{"compound": "Al4B4N4AsP3", "space_group": "P-6m2", "method": "HSE06", "calculated electronic band gap [eV]": 0.37}
{"compound": "Sb2SSeTe", "space_group": "R3m", "system": "sheet, 1 layer", "method": "PBE+D3(BJ)", "calculated electronic band gap [eV]": 0.94}
{"compound": "GaIn2Sb2As", "space_group": "Cm", "method": "PBE", "calculated electronic band gap [eV]": 0.00}
{"compound": "bismuth(III) telluride", "space_group": "R-3m", "system": "sheet, 3 layers", "method": "HSE06", "calculated electronic band gap [eV]": 0.76, "experiment": "Bi2Te3 (rhombohedral tetradymite, R-3m): band gap 0.14 eV (film, 10 layers, 300 K, ARPES)"}
{"compound": "NaCdSb", "space_group": "Pnma", "system": "(010) surface, 4.7 Å film", "method": "PBEsol", "calculated electronic band gap [eV]": 0.62}
{"compound": "Pb2SSe", "space_group": "Pmn21", "system": "(100) surface, 6.4 Å film", "method": "HSE06", "calculated electronic band gap [eV]": 1.06, "experiment": "bulk PbS0.5Se0.5 (alloy, Fm-3m): band gap 0.33 eV (300 K)"}
{"compound": "InScSe3", "space_group": "P3m1", "system": "sheet, 2 layers", "method": "optB88-vdW", "calculated electronic band gap [eV]": 0.00}
{"compound": "InScYN3", "space_group": "I4mm", "system": "(1 1 0) surface plane, 4.7 Å film", "method": "r²SCAN", "calculated electronic band gap [eV]": 0.93}